Computed values

GaCdSc2 (Fm-3m, No. 225), lattice fixed to that of Sc2ZnGa | WC | calculated band gap 0.00 eV
Al2LaCaSi2 (C2/m, No. 12) | r²SCAN | lattice constant a 7.273 Å | cell parameter along the b axis 4.199 Å | unit-cell edge length c 8.951 Å | calculated density 3.513 g/cm³ | mean NN distance 2.704 Å | average distance between Al and its 3 nearest neighbours 2.427 Å
Zn5Rb (P6/mmm, No. 191) | PET-MAD-S 1.6 (machine-learned potential) | formation enthalpy 0.05 eV per atom
PtRh2Ru3 (P3m1, No. 156) | HSE | near-Fermi-level density of states (DOS, window half-width ≈ 0.2 eV) 0.861 states/eV per atom
Pb6SeSTe4 (C2/m, No. 12) | PET-MAD-S 1.6 (machine-learned potential) | polycrystalline shear wave velocity 1.680 km s⁻¹ | Debye temperature Θ_D from the average sound velocity 174.2 K
gamma-WO3, uniaxial strain ∥ [100]: -3% | r2SCAN+rVV10 | atomic volume 12.4 Å3/atom [measured: unstrained WO3 (P21/c): volume 13.24 Å³/atom (diffraction)]
Zn3CaMgSe5 (Imm2, No. 44) | r²SCAN (remark: without LO-TO splitting) | highest phonon wavenumber at q = 0 (without LO–TO splitting) 329 cm-1
cubic K2CsSb, ε_biax = -2% in the (001) plane | DD-RSH-CAM | calculated band gap 1.73 eV [measured: K2CsSb (cubic, AlCu2Mn type, Fm-3m): band gap 1.0 eV (p-type)]